When monoclinic AlNbO4 is calculated with r²SCANh, the theoretical min. direct gap is 5.19 eV, the ρ is 4.37 g/cc and the decomposition energy ΔEd (compound minus competing phases) is -29 meV per atom.
We ran PBE on cubic perovskite RbMnF3 and found that its formation energy per atom is -2.55 eV atom⁻¹.
We ran r²SCAN+U on BeCo(SeO3)2 [No. 4] and found that its total magnetic moment per atom is 0.00 μB/atom.
We ran r²SCAN+U on Al3CrO6 [No. 167] and found that its formation energy per atom is -3.12 eV atom⁻¹.
When K3AlSb2O6 [No. 164] is calculated with r2SCAN, the volume per atom is 16.1 Å³/atom.
We ran r²SCAN+U+rVV10 on V2O3F [Imma] and found that its decomposition energy ΔEd (compound minus competing phases) is -1 meV per atom.
We ran r2SCAN on Li2BaTe2 [No. 164] and found that its ρ is 4.27 g/cc, its decomposition energy ΔEd (compound minus competing phases) is 19 meV per atom and its E_coh is 3.49 eV atom⁻¹.
When BaCo4TcO7 [F-43m] is calculated with r²SCAN+U, the maximum local magnetic moment is 2.37 μ_B, the net magnetization is 0.00 T and the energy of the lowest non-ferromagnetic order relative to the ferromagnetic state is -120 meV per magnetic atom.
We ran r²SCAN+rVV10 on V2MoO8 [No. 1] and found that its formation energy per atom is -2.25 eV atom⁻¹.
We ran r²SCAN+rVV10 on Bi2RhTe3Cl3 [No. 157] and found that its total magnetic moment per atom is 0.00 μB/atom.
When AgLa2MnO6 [No. 14] is calculated with PBE, the formation energy per atom is -2.26 eV atom⁻¹.
We ran r²SCAN+rVV10 on PbAs2O6 [P-31m] and found that its ρ is 6.64 g/cc, its decomposition energy ΔEd (compound minus competing phases) is -75 meV per atom and its E_coh is 4.38 eV atom⁻¹. In experiments on it, the density is 6.42 g/cm³ (288 K, specific gravity 15/15 C, crystalline salt).
When TiBe2 [No. 191] is calculated with r2SCAN, the theoretical electronic band gap is 0.00 eV. As measured, TiBe2 (Fd-3m) has a band gap of 0 eV (a metal, no gap).
When LiBC [No. 194] is calculated with PBE, the ρ is 2.15 g/cc, the decomposition energy ΔEd (compound minus competing phases) is -270 meV per atom and the E_coh is 5.62 eV atom⁻¹.
We ran r2SCAN on AgSO4 [No. 2] and found that its total magnetic moment per atom is 0.00 μB/atom.
We ran r²SCAN+U on CaCeMoO6 [No. 2] (no spin) and found that its formation energy per atom is -2.95 eV atom⁻¹.
We ran HSE06 on Hg3ZnI4 [No. 2] and found that its theoretical electronic band gap is 1.97 eV.
When AgLuAu2Cl6 [No. 2] is calculated with r2SCAN, the ρ is 5.69 g/cc, the decomposition energy ΔEd (compound minus competing phases) is 37 meV per atom and the E_coh is 3.43 eV atom⁻¹.
When TlPbBiF6 [No. 174] is calculated with r2SCAN, the total magnetic moment per atom is 0.00 μB/atom.
When Cu2MnS2 [P-4m2] is calculated with a learned potential, which relaxed it where DFT didn't, the MLIP-relaxed volume is 16.96 Å³/atom, the formation energy after relaxation with a machine-learned potential only is -0.502 eV atom⁻¹ and the MLIP hull distance at the MLIP-optimized geometry is 91 meV per atom.
We ran r2SCAN on NaCaN [No. 123] and found that its ρ is 2.18 g/cc, its E_coh is 2.96 eV atom⁻¹ and its DOS at EF is 0.368 per eV per atom.
We ran PBE on TlMgAlF6 [No. 74] and found that its volume per atom is 14.5 Å³/atom.
When Gd3Al2C2N2 [R-3m] is calculated with r2SCAN, the ρ is 7.59 g/cc, the decomposition energy ΔEd (compound minus competing phases) is -20 meV per atom, the E_coh is 5.93 eV atom⁻¹ and the DOS at EF is 0.14 per eV per atom.
We ran r²SCAN+rVV10 on Li2RhIn [Pmmm] and found that its volume per atom is 15.4 Å³/atom.
When Mg2CoO3 [No. 71] (gap: HSE06, wavelength: 400, thickness: 500) is calculated with an independent-particle absorption spectrum (r²SCAN+U, shifted to HSE06's gap), the theoretical absorption onset offset E_onset − Eg is 0.24 eV, the polarization-dependent absorption edge shift is 0.40 eV, the abs. coeff. (400 nm) is 0.00 per μm, the theoretical maximum solar cell efficiency for a film 500 nm thick is 0.0 %, the refractive index at 400 nm is 1.90 and the Δn at 400 nm is 0.043.
When BaFe2OSe2 [No. 59] is calculated with r2SCAN, the formation energy per atom is -1.40 eV atom⁻¹.
When BaSrMg2Ge2 [No. 31] is calculated with PBE, the total magnetic moment per atom is 0.00 μB/atom.
We ran r2SCAN on Cs3SrTlSn3 [No. 12] and found that its total magnetic moment per atom is 0.00 μB/atom.
We ran r²SCAN+U on Sr10Mn7Re8O44 [No. 147] and found that its theoretical electronic band gap is 0.00 eV.
We ran r2SCAN on NaZrSbO [P4/nmm] and found that its total magnetic moment per atom is 0.00 μB/atom.
When LaCl2F [C2/c] is calculated with r2SCAN, the formation energy per atom is -3.35 eV atom⁻¹.
We ran r²SCAN+rVV10 on ThHfBr8 [No. 5] and found that its ρ is 5.35 g/cc and its E_coh is 4.20 eV atom⁻¹.